compound  symmetry  case  theory  remark  result  observed
YScAlN3  P2/m  -  GGA-PBEsol  -  bulk modulus B_0 203 GPa  -
Hf2Se6Zr  C2/m  2D slab, 1 layer thick  vdW-DF-C09  -  cleaving energy 0.42 J/m²  -
monoclinic hafnium(IV) oxide(001)  P21/c  7.9 Å thin film  r²SCAN  -  electron affinity 2.75 eV  HfO2 (phase not stated): electron affinity 2.7 eV
ordered Mg0.25Zn0.75O  Amm2  -  HSE06@PBE  -  theoretical direct gap E_g,dir 3.005 eV  Mg0.25Zn0.75O (alloy, wurtzite, P63mc): band gap 3.8 eV (film, 300 K, optical absorption)
monoclinic zirconium(IV) oxide  P21/c  neutral vacant zirconium site, Zr-rich limit, 24-atom supercell  GGA-PBE  -  formation energy E_f 16.21 eV  -
C2TaY(10-10)  R-3m  5.6 Å thin film  GGA-PBE  -  electron work function 3.82 eV  -
Al3Ga2In3N5P3  Cm  -  PBEsol+D3(BJ)  doubtful: it includes the strain energy of another functional's geometry  ΔH_f -0.34 eV per atom  -
CaCoNiP2  I-4m2  -  GGA-PBEsol  -  theoretical E_gap 0.00 eV  -
BiGeSbTe4  R3m  -  LDA  -  theoretical direct gap E_g,dir 0.335 eV  BiGeSbTe4 (trigonal, R-3m): band gap 0.2 eV
CClGa  P-3m1  2D slab, 1 layer thick  rev-vdW-DF2  -  cleaving energy 0.26 J/m²  -
Pt2SSe2Te  P3m1  arsenic incorporated on the sulfur sublattice, site fraction 1/4  PET-OMat-S (machine-learned potential)  doubtful: it includes the strain energy of another functional's geometry  substitution energy -0.08 eV  -
SeTeW  P-3m1  2D slab, 3-layer-thick film  LDA  -  cleaving energy 0.23 J/m²  -